Simulation summary

Within r2SCAN+D4, (NH2S2Cl)2(S2Cl2)(Cl2)2 (C2) is found to have a computed minimum direct energy gap of 2.61 eV.

Within HSE06 hybrid DFT, Bi2 S3 Sn2 Te2 (No. 164) is found to have a computed minimum direct energy gap of 0.41 eV.

AgNbCl6 (R-3) was studied in HSE06 hybrid DFT, where its computed minimum direct energy gap equals 2.48 eV.

Within HSE06 hybrid DFT, In3 N5 Y2 (No. 4) is found to have a computed minimum direct energy gap of 2.39 eV.

Co1 H5 Li1 Y1 (No. 129) was studied in HSE06 hybrid DFT, where its computed minimum direct energy gap equals 1.36 eV.

Within HSE06 hybrid DFT, Bi4 Mg1 Te7 (No. 164) is found to have a computed minimum direct energy gap of 0.98 eV.

Within HSE06 hybrid DFT, Br1 Ho1 S1 (No. 59) (remark: 4f levels left out) is found to have a computed minimum direct energy gap of 3.77 eV.

Be2 C1 N3 Rb1 (No. 63) was studied in HSE06 hybrid DFT, where its computed minimum direct energy gap equals 2.44 eV.

Ba3Ga2O5Cl2 (I4/mmm) was studied in HSE06 hybrid DFT, where its computed minimum direct energy gap equals 3.22 eV.

Hg1 Mo1 O5 Pb1 (No. 2) was studied in r2SCAN meta-GGA, where its computed minimum direct energy gap equals 2.59 eV.

Ca6AuN3Br2 (P-3m1) was studied in HSE06 hybrid DFT, where its computed minimum direct energy gap equals 1.60 eV.

CaAc2Te2F4 (P-3m1) was studied in HSE06 hybrid DFT, where its computed minimum direct energy gap equals 3.70 eV, its calculated density equals 6.78 g/cm3 and its decomposition energy ΔEd (compound minus competing phases) equals 3 meV/atom.

Within r2SCAN+rVV10, Fe1 I1 O1 (No. 59) is found to have a computed minimum direct energy gap of 0.72 eV.

CsCu2Br3 (Cmcm) was studied in r2SCAN+rVV10, where its computed minimum direct energy gap equals 1.88 eV. Experiment gives CsCu2Br3 (Cmcm) an optical gap of 3.89 eV (powder, photoluminescence excitation peak at room temperature).

Within HSE06 hybrid DFT, Bi2 Ge3 Te6 (No. 8) is found to have a computed minimum direct energy gap of 0.66 eV. As measured, Bi2 Ge3 Te6 (R-3m) has a band gap of 0.24 eV (0 K, intrinsic conductivity against temperature).

Within HSE06 hybrid DFT, RbSb4O6I (P6/mmm) is found to have a computed minimum direct energy gap of 3.78 eV, a calculated density of 4.59 g/cm3 and a decomposition energy ΔEd (compound minus competing phases) of 24 meV/atom.

ferroelectric NaNO2 was studied in GGA-PBE, where its computed minimum direct energy gap equals 2.66 eV. When it is measured, the optical gap is 3.22 eV (77 K, optical absorption onset).

Within HSEsol, As1 Be1 Na1 (No. 62) is found to have a computed minimum direct energy gap of 2.16 eV and a calculated density of 3.74 g/cm3. Measurements on As1 Be1 Na1 (Ni2In type, P63/mmc) find a density of 3.16 g/cm³ (directly measured density).

F5 Rb1 Tl4 (No. 139) was studied in HSEsol, where its computed minimum direct energy gap equals 3.64 eV, its calculated density equals 7.61 g/cm3 and its decomposition energy ΔEd (compound minus competing phases) equals 50 meV/atom.

Within r2SCAN meta-GGA, Rb2SnO2 (P212121) is found to have a computed minimum direct energy gap of 2.02 eV.

Ge2Si2BiAs5 (P-3m1) was studied in HSE06 hybrid DFT, where its computed minimum direct energy gap equals 0.82 eV.

B4 Cu1 S2 (No. 196) was studied in r2SCANh, where its computed minimum direct energy gap equals 2.72 eV, its calculated density equals 3.10 g/cm3 and its decomposition energy ΔEd (compound minus competing phases) equals -13 meV/atom.

SrThBr6 (Pmma) was studied in HSE06 hybrid DFT, where its computed minimum direct energy gap equals 3.81 eV.

Within HSE06 hybrid DFT, Al1 F6 Li1 Mg1 (No. 150) is found to have a computed minimum direct energy gap of 10.38 eV.